* bilayer Ruddlesden-Popper Sr3Mo2O7: DFT (r2SCAN) mean atomic volume 14 Å³ per atom
* InSb3S6 [Cmc21]: HSE06+D3 mean atomic volume 24 Å³ per atom
* CsPrHgTe3 [Cmcm]: r2SCAN+rVV10 mean atomic volume 38 Å³ per atom
* Ca2Cu6As5 [I4/mmm]: DFT (r2SCAN) mean atomic volume 17 Å³ per atom
* YRhGa3Ge [I4/mmm], no spin: DFT (r2SCAN) mean atomic volume 19 Å³ per atom
* Pr2CuSi2 [C2/m]: DFT (r2SCAN) mean atomic volume 22 Å³ per atom
* U2Ga3Al [P63/mmc]: DFT (r2SCAN) mean atomic volume 19 Å³ per atom
* Mg4ZnO5 [I4/m]: vdW-DF3-opt2 mean atomic volume 10 Å³ per atom
* VW2MnB4 [Imm2]: DFT (r2SCAN) mean atomic volume 10 Å³ per atom
* Pd7Te [Fm-3m]: DFT-PBEsol mean atomic volume 15 Å³ per atom
* Hg4SeS3 [P-43m]: r2SCAN+rVV10 mean atomic volume 26 Å³ per atom
* NbTcAl [Amm2]: DFT (r2SCAN) mean atomic volume 16 Å³ per atom
* AgMgGaTe3 [Cc]: hybrid DFT (HSE06) mean atomic volume 32 Å³ per atom
* Mg2ScO3 [Immm]: DFT (r2SCAN) mean atomic volume 10 Å³ per atom
* CaGeO3 [I41/a]: r2SCANh mean atomic volume 12 Å³ per atom [lab value: CaGeO3 (Pnma): volume = 10.32 Å³/atom (diffraction)]
* stannite-type Cu2CdSnSe4: r2SCAN+rVV10 mean atomic volume 24 Å³ per atom [lab value: volume = 24.26 Å³/atom (diffraction)]
* Ru7Ge [Cmmm]: DFT (r2SCAN) mean atomic volume 14 Å³ per atom
* BiAsO4 [I41/a]: DFT (r2SCAN) mean atomic volume 13 Å³ per atom [lab value: volume = 12.58 Å³/atom (diffraction)]
* SrRu4Sb12 [Im-3]: DFT (r2SCAN) mean atomic volume 24 Å³ per atom
* LiEuSn [P-6m2]: DFT (r2SCAN) mean atomic volume 26 Å³ per atom
* SrZn3O4 [Cm]: DFT (r2SCAN) mean atomic volume 14 Å³ per atom
* alpha-Cu(IO3)2: r2SCAN+U+rVV10 mean atomic volume 14 Å³ per atom
* HoNi2B2 [C2/c], nonmagnetic calculation: DFT (r2SCAN) mean atomic volume 12 Å³ per atom [lab value: HoNi2B2 (C2/c): volume = 12.08 Å³/atom (diffraction)]
* Zn4BeS5 [I-4]: DFT (r2SCAN) mean atomic volume 18 Å³ per atom
* NaCd2InTe4 [I-4]: r2SCAN+rVV10 mean atomic volume 36 Å³ per atom
* Nb5Co [Cmmm]: r2SCAN+rVV10 mean atomic volume 17 Å³ per atom
* Rh7B3 [P63mc]: DFT (r2SCAN) mean atomic volume 12 Å³ per atom
* CoTiO3 [R-3]: r2SCAN+U mean atomic volume 10 Å³ per atom [lab value: volume = 10.27 Å³/atom (diffraction)]
* Mg3In2S6 [R3]: r2SCAN+rVV10 mean atomic volume 24 Å³ per atom
* La2S3 [Pnma]: r2SCAN+rVV10 mean atomic volume 25 Å³ per atom [lab value: volume = 25.78 Å³/atom (diffraction)]
* Mn2Fe3Al4 [I4/mmm], nonmagnetic calculation: DFT (r2SCAN) mean atomic volume 11 Å³ per atom
* Y4AuTe3 [Cmmm]: r2SCAN+rVV10 mean atomic volume 29 Å³ per atom